{"formula": "GeSi13C14", "sg": "P3", "xc": "r2SCAN+rVV10", "volume [Å³/atom]": 10.4}
{"formula": "TeO2", "sg": "P42/mbc", "xc": "r2SCAN+rVV10", "volume [Å³/atom]": 16.0, "observed": "TeO2 (P41212): volume 14.66 Å³/atom (diffraction)"}
{"formula": "Li2O", "sg": "P42/mnm", "xc": "r²SCAN", "volume [Å³/atom]": 9.3, "observed": "Li2O (Fm-3m): volume 8.22 Å³/atom (diffraction)"}
{"formula": "Mg12Zn3NbTe16", "sg": "I-42m", "xc": "r2SCAN+rVV10", "volume [Å³/atom]": 32.4}
{"formula": "Pt2Sb3", "sg": "R-3", "xc": "r²SCAN", "volume [Å³/atom]": 22.9}
{"formula": "KAg2SbS4", "sg": "I-42m", "xc": "r2SCAN+rVV10", "volume [Å³/atom]": 24.6, "observed": "volume 25.01 Å³/atom (diffraction)"}
{"formula": "Ga4SnSb2Se", "sg": "I-42m", "xc": "r2SCAN+rVV10", "volume [Å³/atom]": 27.5}
{"formula": "Cs4AsCl3", "sg": "P21", "xc": "r2SCAN+rVV10", "volume [Å³/atom]": 40.4}
{"formula": "PdSiSe3", "sg": "P4/mnc", "xc": "r2SCAN+rVV10", "volume [Å³/atom]": 24.1}
{"formula": "PrO(NO3)", "sg": "P-62c", "xc": "r²SCAN", "volume [Å³/atom]": 12.6}
{"formula": "MgSi2B12", "sg": "Pbam", "xc": "HSEsol", "volume [Å³/atom]": 9.3, "observed": "MgSi2B12 (Pnma): volume 9.35 Å³/atom (diffraction)"}
{"formula": "Ba16CuAl6TaSb8S40", "sg": "Cm", "xc": "HSEsol", "volume [Å³/atom]": 26.3}
{"formula": "MgZnPN3", "sg": "Cc", "xc": "r²SCAN", "volume [Å³/atom]": 10.6}
{"formula": "Co3Ni2Ge3B", "sg": "P63/mcm", "case": "ISPIN = 1", "xc": "r²SCAN", "volume [Å³/atom]": 11.0}
{"formula": "BaCa7Mn15BeP16", "sg": "P3m1", "xc": "r²SCAN", "volume [Å³/atom]": 19.7}
{"formula": "ThCuAu8", "sg": "Cmcm", "xc": "r²SCAN", "volume [Å³/atom]": 18.5}
{"formula": "RbZnH2", "sg": "P4/mbm", "xc": "r2SCAN+rVV10", "volume [Å³/atom]": 21.9}
{"formula": "MnCo2Sn3", "sg": "Cmmm", "xc": "r²SCAN", "volume [Å³/atom]": 17.9}
{"formula": "Ni2TiSi2O8", "sg": "Pc", "xc": "r2SCAN+U", "volume [Å³/atom]": 10.7}
{"formula": "RuPdAlSi", "sg": "P4/mmm", "xc": "r²SCAN", "volume [Å³/atom]": 15.0}
{"formula": "LiHf2RuBi2", "sg": "P4/mmm", "xc": "r²SCAN", "volume [Å³/atom]": 21.8}
{"formula": "Cu5SeS2", "sg": "Cmc21", "xc": "r²SCAN", "volume [Å³/atom]": 16.6}
{"formula": "Sc5HfN5", "sg": "C2/m", "xc": "r2SCAN+rVV10", "volume [Å³/atom]": 12.4}
{"formula": "Li5Mo7N12", "sg": "Cmc21", "xc": "r²SCAN", "volume [Å³/atom]": 9.4}
{"formula": "AgVO2(OH)2", "sg": "C2/c", "xc": "r2SCAN+rVV10", "volume [Å³/atom]": 10.5, "observed": "AgVO2(OH)2 (Pnma): volume 12.87 Å³/atom (diffraction)"}
{"formula": "La2ScZrN4", "sg": "P2/m", "xc": "r²SCAN", "volume [Å³/atom]": 14.6}
{"formula": "Fe5AlSb2", "sg": "I4/mmm", "xc": "r²SCAN", "volume [Å³/atom]": 16.5}
{"formula": "CsGaTi2O6", "sg": "Immm", "xc": "r2SCAN+rVV10", "volume [Å³/atom]": 14.3}
{"formula": "Na2NbSbO6", "sg": "R-3", "xc": "r²SCAN", "volume [Å³/atom]": 11.7}
{"formula": "La3Th2Ti2N8", "sg": "I4mm", "xc": "r²SCAN", "volume [Å³/atom]": 15.4}
{"formula": "Pt7GaO15F", "sg": "R3", "xc": "B3LYP", "volume [Å³/atom]": 10.1}
{"formula": "tetragonal Fe2B", "xc": "revTPSS", "volume [Å³/atom]": 8.7, "observed": "volume 9.24 Å³/atom (diffraction)"}